r2SCAN gives orthorhombic PbNi11Zr36N12 [No. 25] a net spin moment of 0.0 μB per atom.
r2SCAN gives Zr$_2$CdO [#194] a volume per atom of 17 Å3/atom.
r2SCAN gives CsTi$_2$TaS$_6$ [#189] a volume per atom of 26 Å3/atom.
r2SCAN gives KCaBiF6 [Cmcm] a compression modulus of 74 GPa.
r2SCAN gives Ti$_3$CuBi [#129] a net spin moment of 0.0 μB per atom.
r2SCAN predicts that AgCu$_3$Al$_4$O$_8$ [#166] has a high-frequency dielectric constant ε$_∞$ (r2SCAN) of 5.25.
r2SCAN predicts that Nb$_3$WIr$_2$Pt$_6$ [#25] (species: O2) has an exothermicity of the O$_2$ uptake reaction of 7.24 eV per molecule and a gravimetric O$_2$ uptake in the first step of 1.1 %.
r2SCAN+U gives MgCoO$_2$ [#83] a modulus of elasticity in shear of 105 GPa and a tensile modulus of 264 GPa.
HSE06 predicts that Cu$_2$WO$_4$ [#36] has a calculated band gap of 0.8 eV. Experimentally, Cu2WO4 (P1) has a band gap of 1.97 eV (powder, diffuse reflectance).
PBEsol predicts that Ta$_2$NiOs$_2$Rh [#51] has a modulus of elasticity in shear of 130 GPa and a tensile modulus of 342 GPa.
r2SCAN gives Y$_3$ScO$_6$ [#146] a volume per atom of 14 Å3/atom.
r2SCAN+rVV10 gives 1T-VCl2 [P-3m1] a layer exfoliation energy of 14.1 meV Å⁻².
r2SCAN predicts that the (001) surface of Rh2InAl [P4/mmm] (remark: on (001), nearest to Rh) has a r2SCAN H$_2$(g) dissociative chemisorption barrier of 0.86 eV and an energy of the H$_2$ dissociation transition state with the r2SCAN functional of 0.86 eV.
r2SCAN predicts that a neutral O vacancy in In$_6$MoO$_{12}$ [#148] has a vacancy-induced change in total magnetic moment of 2 μ_B.
PBE0 predicts that Na$_2$Ca$_{11}$Mg$_{21}$Ga$_2$O$_{36}$ [#156] has a volume per atom of 11 Å3/atom.
r2SCAN+rVV10 gives aluminum antimonate (101) [#113] a surface energy of 1.7 J/m^2.
r2SCAN predicts that molybdenum trioxide [#19] has a heat of formation of -2.1 eV per atom. In the lab, MoO3 (molybdite, Pnma) shows a formation enthalpy of -745.2 kJ/mol, or -1.931 eV/atom (298 K).
RPBE predicts that Ba$_5$Bi$_3$ (0001) [#193] (remark: relaxed again to a volume 8% larger than its try's) has a C adsorption energy (RPBE) of 4.13 eV.
r2SCAN gives PrCo2Al [Pmma] a heat of formation of -0.2 eV per atom.
r2SCAN gives barium zincate [#152] an energy gain upon hole self-trapping of 0.28 eV and a STH level depth of 0.82 eV.
r2SCAN+rVV10 predicts that MgTaN2 [I41/amd] has a heat of formation of -1.4 eV per atom.
r2SCAN+rVV10 predicts that LuGeSe$_3$ (0001) [#148] has a surface energy of 0.1 J/m^2.
r2SCAN+rVV10 gives Hf$_{15}$Te$_{16}$ [#107] a heat of formation of -0.8 eV per atom.
the study of adsorption in HSE06+D4 (starting from r2SCAN's structures) gives the (100) surface of Ni4B2P [Pnma] an adsorption energy of chlorine from HSE06 with the D4 dispersion correction of -2.28 eV, a HSE06-D4 adsorption energy of OH of -0.90 eV and a chlorine adsorption energy minus OH adsorption energy from HSE06 with the D4 dispersion correction of -1.38 eV.